DFT results

crystal, symmetry, lab value, functional, mean atomic volume [Å³ per atom]
Cl2IRbSn, "P21/m, monoclinic", -, r²SCAN+rVV10, 35
Dy3NiSi2, "Pnma, orthorhombic", -, r²SCAN, 22
As4Pd7Y3, "C2/m, monoclinic", -, r²SCAN, 18
C7H3NO4Pb, P21/c, -, r²SCAN+rVV10, 11
Si6V5W5, "Amm2, orthorhombic", -, r²SCAN, 13
Ba2TcF8, C2/m, -, r²SCAN, 18
caledonite (Pb5Cu2(CO3)(SO4)3(OH)6), -, volume = 12.39 Å³/atom (diffraction), r²SCAN+U+rVV10, 12
Ag5InSn, "C2/c, monoclinic", -, r²SCAN, 19
C4H7Cl3O, "P21/c, monoclinic", "volume = 13.40 Å³/atom (150 K, diffraction)", r²SCAN+rVV10, 12
CuS3SeSn2, "R-3m, rhombohedral", -, r²SCAN, 22
Fe4ZnZr, "F-43m, cubic", -, r²SCAN, 14
GeSbV, "P4/nmm, tetragonal", -, r²SCAN, 17
Rh3Cu, I4/mmm, -, r²SCAN, 13
F11Hf2Y, "Ibam, orthorhombic", -, r²SCAN, 14
La2Pt6InB, R-3m, -, r²SCAN, 19
AgGaI4O12, "P-1, triclinic", "volume = 14.57 Å³/atom (298 K, diffraction)", r²SCAN+rVV10, 14
Ni3RhTi3, "P63/m, hexagonal", -, r²SCAN, 13
In3Pd12Sc, "P4/mmm, tetragonal", -, r²SCAN, 16
Ge2Ho2Os, "C2/m, monoclinic", -, r²SCAN, 20
LiMnO7P2, "C2, monoclinic", LiMnO7P2 (P21): volume = 11.58 Å³/atom (diffraction), r²SCAN+U, 11
Ga2GeLa8, "C2/m, monoclinic", -, r²SCAN, 31
LaAu2Ga3, P6/mmm, -, r²SCAN, 20
C16H16N2O4S, "P21, monoclinic", -, r²SCAN+rVV10, 10
Pt3Ti5, "P-4m2, tetragonal", -, r²SCAN, 16